Simulation summary

Au8Ge (I4/mmm), (110) surface, 18.5 Å film
functional: hybrid DFT (HSE06)
theoretical band gap: 0.0 eV

ordered Mg₀.₂₅Cd₀.₇₅S₀.₂₅Se₀.₇₅ (Cm), (010) surface, film thickness 8.5 Å
functional: PBEsol+D3(BJ)
theoretical band gap: 1.9 eV

NiPdV₂ (Cmmm)
functional: hybrid DFT (HSE06)
theoretical band gap: 0.0 eV

CuBi2S4 (C2/m)
functional: DFT (r2SCAN)
theoretical band gap: 0.0 eV

Fe₂PdPt (P4/mmm), (110) surface, film thickness 3.8 Å
functional: hybrid DFT (HSE06)
theoretical band gap: 0.0 eV

Mg₂Pb₂S₅Sn (R3m), (112̄0) surface, film thickness 3.9 Å
functional: HISS
theoretical band gap: 3.3 eV

ZnGa2PoTe3 (Cm)
functional: SCAN0
theoretical band gap: 1.6 eV

CdTe₃Zn₂ (Imm2), (010) surface, film thickness 13.2 Å
functional: HISS
theoretical band gap: 2.6 eV

LuO₄P (I4₁/a)
functional: hybrid DFT (HSE06)
theoretical band gap: 7.8 eV
measured: LuO4P (I41/amd): optical gap = 8.6 eV (host exciton creation energy)

La2YGa6 (R-3m)
functional: DFT (PBEsol)
theoretical band gap: 0.0 eV

ordered W₀.₅Mo₀.₅S₁.₅Se₀.₅ (Pmc2₁), two-dimensional (2D) nanosheet, layer count 3
functional: HISS+SOC
theoretical band gap: 1.3 eV

Cu₇Pt₃ (C2/m), (010) surface, film thickness 7.5 Å
functional: optPBE-vdW
theoretical band gap: 0.0 eV

I₆Rb₂Ru (Fm3̄m), (111) surface, film thickness 6.4 Å
functional: DFT (r2SCAN)
remark: doubtful: the run may have ended in a false, metastable or unconverged electronic or spin state
theoretical band gap: 0.0 eV

Al₂MnV (F4̄3m), (110) surface, film thickness 8.3 Å
functional: HLE16
theoretical band gap: 0.0 eV

LaO₄Sb (I4₁/a)
functional: r2SCAN0
theoretical band gap: 5.7 eV

In5Bi (R32), (10-10) surface, 9.9 Å film
functional: DFT (PBEsol)
theoretical band gap: 0.0 eV